Comparing methods with experiment: lattice constant c

### CeNi2B2C (I4/mmm)
| source | value | notes |
|---|---|---|
| DFT (PBEsol) | 10.1 Å | calculated |
| expt. | 10.227 Å | 298 K |
| expt. | 10.251 Å | 298 K |
| expt. | 10.224 Å | diffraction |

### LiNbO3-type TiMnO3
| source | value | notes |
|---|---|---|
| DFT (PBEsol) | 13.82 Å | calculated |
| DFT (PBE) | 14.02 Å | calculated |
| DFT (r2SCAN) | 13.81 Å | calculated |
| expt. | 13.7 Å | LiNbO3 structure (MnTiO3 II) |
| expt. | 13.699 Å | II, 298 K |

### Ba2Zr6BCl17 (I4/m)
| source | value | notes |
|---|---|---|
| DFT (PBEsol) | 9.863 Å | calculated |
| expt. | 9.881 Å | diffraction |

### Ho2Ni12P7 (P-6)
| source | value | notes |
|---|---|---|
| DFT (PBE) | 3.678 Å | calculated |
| expt. | 3.673 Å | Zr2Fe12P7 type |